DFT results

| formula | symmetry | case | observed | method | volume per atom [Å³ per atom] |
|---|---|---|---|---|---|
| CsLi2P | R-3m, no. 166 | - | - | PET-MAD-S 1.6 (machine-learned potential) | 25.4 |
| ordered CaAs0.25P2.75 | P1, no. 1 | (100)-plane biaxial strain: +2% | - | MACE-MPA-0 (machine-learned potential) | 23.2 |
| YSn | Cmcm | - | - | SevenNet-l3i5 (machine-learned potential) | 27.8 |
| TaPt2Ag | P4/mmm, no. 123 | - | - | PBEsol | 16.0 |
| Nb2O5 | C2/m, no. 12 | - | volume = 14.64 Å³/atom (diffraction) | PBEsol | 17.7 |
| Hf3Se3S2Te | P1, no. 1 | - | - | rVV10 | 26.1 |
| PtPbF6 | R-3, no. 148 | - | - | r2SCAN+rVV10 | 15.0 |
| Y2MnFe3Al4C2 | Fmmm, no. 69 | - | - | HSE06 | 13.5 |
| MoInZn2 | P4/mmm | - | - | mBEEF | 17.1 |
| ordered PbSe0.75S0.25 | Cm, no. 8 | - | - | r2SCAN | 37.3 |
| Ga9NAs8 | P31m, no. 157 | (10-10)-plane biaxial strain: +0.8% | - | PET-MAD-S 1.6+D3(BJ) (machine-learned potential) | 21.2 |
| OsAu5 | Cmmm | - | - | r2SCAN | 16.9 |